{"compound": "KAg3HfSe4", "space_group": "P-43m", "method": "r2SCAN", "ε(0)": 6.1}
{"compound": "AgCdNaS4Si", "space_group": "I-4", "method": "r2SCAN", "ε(0)": 7.8}
{"compound": "InGaAlAs3", "space_group": "P63mc", "method": "r2SCAN", "remark": "doubtful", "ε(0)": 12.7}
{"compound": "Al2Cu2STe3", "space_group": "C2", "method": "PBEsol", "remark": "doubtful", "ε(0)": 11.4}
{"compound": "GeO2", "space_group": "Ibam", "method": "r2SCAN", "ε(0)": 6.1, "measured": "GeO2 (phase not stated): static permittivity 7.44 (in the basal plane, 298 K, infrared)"}
{"compound": "O12Se3Te", "space_group": "P2", "method": "r2SCAN", "ε(0)": 12.7}
{"compound": "C3MgN6Zn2", "space_group": "C2/m", "method": "PBEsol", "remark": "doubtful: it relaxed to a cell whose proportions differ from the given one's by over 8%", "ε(0)": 13.8}
{"compound": "Na2CaSnCl6", "space_group": "R3", "method": "PBEsol", "ε(0)": 10.1}
{"compound": "AlCsS2", "space_group": "C2/c", "method": "r2SCAN+D4", "ε(0)": 6.7}
{"compound": "Hg2Mg2S3Se", "space_group": "Pm", "method": "PBEsol", "remark": "doubtful", "ε(0)": 12.3}
{"compound": "Ag2CdCl6Sn", "space_group": "R3", "method": "PBEsol", "ε(0)": 15.5}
{"compound": "ordered Sr0.25Ca0.75S", "space_group": "P4/mmm", "method": "PBEsol", "ε(0)": 12.3}
{"compound": "InO3Sb", "space_group": "R3m", "system": "under 3 GPa", "method": "r2SCAN", "ε(0)": 9.3}
{"compound": "AuKO", "space_group": "I4/mmm", "method": "PBEsol", "ε(0)": 7.0}
{"compound": "Ba2LaO6Sb", "space_group": "R-3", "method": "r2SCAN", "ε(0)": 22.5, "measured": "static permittivity 15.8 (polycrystal, resonant modes of a filled microwave cavity)"}
{"compound": "CuBC4N4", "space_group": "P-43m", "system": "-2.4% biaxial strain in the (111) plane", "method": "r2SCAN+D3(BJ)", "ε(0)": 3.4}
{"compound": "Cd4MgS4Se", "space_group": "R3m", "system": "+2.4% biaxial strain in the (11-20) plane, other dimensions held", "method": "PBEsol", "remark": "doubtful", "ε(0)": 10.1}
{"compound": "MgN4Sc2Si", "space_group": "I-42m", "method": "r2SCAN", "ε(0)": 10.9}
{"compound": "C4KN3", "space_group": "P-1", "method": "r2SCAN", "ε(0)": 3.7}
{"compound": "ordered Al0.5Sc0.5N", "space_group": "C2/m", "system": "+3% biaxial strain in (100), no Poisson relaxation", "method": "PBEsol", "ε(0)": 81.8}
{"compound": "Bi2O2S", "space_group": "Pnnm", "system": "under 12 GPa", "method": "r2SCAN", "ε(0)": 71.2}
{"compound": "ClSSrTl", "space_group": "R3m", "method": "PBEsol", "ε(0)": 10.5}
{"compound": "HfZr2SnO8", "space_group": "P-42m", "method": "PBEsol", "ε(0)": 34.7}
{"compound": "BeCdMg2Te4", "space_group": "P-42m", "method": "r2SCAN", "ε(0)": 8.6}
{"compound": "Na2CsNbO4", "space_group": "I-42m", "system": "-3% biaxial strain in the (001) plane, other dimensions held", "method": "BLYP+D3(BJ)", "ε(0)": 5.9}
{"compound": "NOSb", "space_group": "Cc", "system": "(001) plane strained biaxially by -0.5%", "method": "PBEsol", "ε(0)": 8.1}
{"compound": "C2N2PbS2", "space_group": "C2/c", "method": "PBEsol", "ε(0)": 22.1}
{"compound": "Rb2Se", "space_group": "Fdd2", "method": "PBEsol", "ε(0)": 7.7}
{"compound": "Ca2LaTaO6", "space_group": "R-3", "system": "+1.6% biaxial strain in the (0001) plane, other dimensions held", "method": "r2SCAN", "ε(0)": 31.3, "measured": "unstrained Ca2LaTaO6 (P21/c): static permittivity 23 (ceramic, at microwave frequency)"}
{"compound": "AsGeMg2P3Sn", "space_group": "P1", "method": "PBEsol", "remark": "doubtful", "ε(0)": 12.7}
{"compound": "AgInS5Zn3", "space_group": "P1", "system": "under 3 GPa", "method": "r2SCAN", "ε(0)": 8.5}
{"compound": "Mg4SSe2Te", "space_group": "P-4m2", "system": "-1.6% uniaxial strain along [110]", "method": "PBEsol", "ε(0)": 7.5}